DFT results

## L12 TiAl$_{3}$
EAM (force field) results
volume: 16.6 A^3/atom

## TaMo2B2 in P4/mbm, +2.4% biaxial strain in the (001) plane
PET-OMat-S (machine-learned potential) results
volume: 12.3 A^3/atom

## WAlO$_{4}$ in C2/m, monoclinic, biaxial ε$_{∥}$ = -1.2%, (001) plane
MACE-MPA-0+D3(BJ) (machine-learned potential) results
remark: doubtful
volume: 10.3 A^3/atom
measured: unstrained WAlO4 (C2/m): volume 9.78 Å³/atom (diffraction)

## Sc3RuGa2Zn3 in P-62m
DFT-r2SCAN results
volume: 17.3 A^3/atom

## W$_{2}$Ru$_{6}$SiGe$_{3}$ in I4mm, tetragonal
DFT-r2SCAN results
volume: 13.7 A^3/atom

## Ca$_{2}$OsBiO$_{6}$ in R-3, rhombohedral, biaxial ε$_{∥}$ = -1%, (0001) plane
DFT-r2SCAN results
volume: 13.7 A^3/atom

## SbPOCl$_{8}$ in Pnma, orthorhombic, P = 0.5 GPa
PET-OMat-S+D3(BJ) (machine-learned potential) results
volume: 25.4 A^3/atom
measured: SbPOCl8 (Pnma) at ambient pressure: volume 26.86 Å³/atom (diffraction)

## Co$_{5}$Ni in Cmmm, orthorhombic, +1.6% uniaxial deformation along [100]
EAM (force field) results
volume: 11.2 A^3/atom

## Pb5CdSeTe5 in P3m1, -0.8% biaxial strain in the (0001) plane
DFT-HSE06 results
volume: 32.3 A^3/atom

## Mg$_{3}$La$_{3}$NiPd$_{2}$ in P-62m, hexagonal
PET-OMat-S (machine-learned potential) results
volume: 23.6 A^3/atom

## Mo$_{2}$Ir$_{3}$Ni$_{3}$ in P-6m2, hexagonal
DFT-r2SCAN results
volume: 13.3 A^3/atom

## Sc$_{2}$YAlN$_{4}$ in Cm, monoclinic
PET-OMat-S (machine-learned potential) results
volume: 12.0 A^3/atom